First-principles data

Compound, Space group, Case, observed, Functional, Remark, Cell volume per atom [Å³/atom]
orthorhombic ordered CaAl0.5Ga0.5N, "Ima2, #46", -, -, PBEsol, -, 15.6
orthorhombic HfTi2Fe3Co3Ga3, "Imm2, #44", -, -, HSE06, -, 12.3
ramsdellite-type TiO2, -, +1% biaxial strain in the (100) plane, unstrained TiO2 (Pnma): volume = 11.43 Å³/atom (diffraction), r2SCAN, -, 11.5
monoclinic Mn-Ag compound MnAg2, "C2/m, #12", +1% biaxial strain in the (010) plane, -, PET-OMat-S (machine-learned potential), -, 17.1
cubic PuAl3, -, +1.5% biaxial strain in the (001) plane, -, r2SCAN, -, 19.2
tetragonal yttrium palladium selenide (YPd5Se), "P4/mmm, #123", -, -, PET-OMAD-S (machine-learned potential), -, 16.8
In7P4Sb3, R3m, -, -, PBEsol, -, 29.2
tetragonal GeSe2, "I-42d, #122", -1% biaxial strain in the (110) plane, -, MACE-MPA-0 (machine-learned potential), -, 28.5
ZrV2N, Cmmm, -, -, WC, -, 13.1
UAgGa, P63/mmc, -, -, HSE06, -, 20.0
Cr3WB4, Pc, +2.4% biaxial strain in the (001) plane, -, r2SCAN, -, 9.1
rhombohedral Pb7S3Se3Te, "R3m, #160", +2% biaxial strain in the (0001) plane, -, PBEsol, -, 28.3
C12H10I2ZnN2O4, P-1, -, -, r2SCAN+D3(BJ), -, 12.0
cubic cesium lithium bismuth chloride (Cs2LiBiCl6), "Fm-3m, #225", -, -, HSE06, -, 30.3
rhombohedral Ta5CN4, "R-3m, #166", at 6 GPa, -, MACE-MPA-0 (machine-learned potential), -, 10.9
monoclinic tin platinum selenide (SnPt3Se8), "C2/m, #12", -, -, optB88-vdW, -, 23.3
monoclinic NaP3O8, "C2/m, #12", -, -, MACE-MPA-0 (machine-learned potential), -, 12.0
orthorhombic C10H6As4O4, "Fmmm, #69", -, -, rVV10, -, 14.9
orthorhombic yttrium indium sulfide (YInS3), "Cmc21, #36", -, -, PET-OMAD-S+D3(BJ) (machine-learned potential), -, 24.2
tetragonal ordered MgTiIrIn0.5Al0.5, "P-4m2, #115", +0.5% biaxial strain in the (001) plane, -, PBEsol, -, 15.6
monoclinic ordered Hf2NiAs0.75P0.25, "Cm, #8", -, -, PBEsol, -, 16.5
triclinic NaLa2TlSe3S, "P1, #1", -, -, r2SCAN, -, 30.1
trigonal sodium lanthanum selenide (NaLa2Se3), "P-3m1, #164", -, -, r2SCAN, -, 28.4
monoclinic chromium vanadium phosphide (CrV3P4), "Pm, #6", -2% biaxial strain in the (001) plane, -, HSEsol, -, 12.0
tetragonal Ti2FeIr2CuGa2, "I-4, #82", -, -, PBEsol, -, 13.4
ε-Pu, "Im-3m, #229", -, Pu (P21/m): volume = 20.04 Å³/atom (diffraction), PBEsol, not the ground state; doubtful, 24.7
monoclinic C14H8Se2, "P21/c, #14", -1% biaxial strain in the (100) plane, "unstrained C14H8Se2 (P21/c): volume = 12.07 Å³/atom (298 K, diffraction)", rVV10, -, 11.3
monoclinic Ca5BiPO2, "Cm, #8", -, -, MACE-MPA-0 (machine-learned potential), -, 23.3
trigonal ordered WTiS2.5Se1.5, "P3m1, #156", -, -, r2SCAN+rVV10, -, 19.7
alpha-PbO2-type SnO2, -, -1.5% biaxial strain in the (100) plane, unstrained SnO2 (P42/mnm): volume = 11.92 Å³/atom (diffraction), SOGGA, -, 11.8
orthorhombic Cu-Ta compound Cu3Ta13, "Amm2, #38", -, -, HISS, -, 17.1
trigonal magnesium zinc oxide (Mg2ZnO3), "P-3m1, #164", -, -, MACE-MPA-0 (machine-learned potential), -, 9.8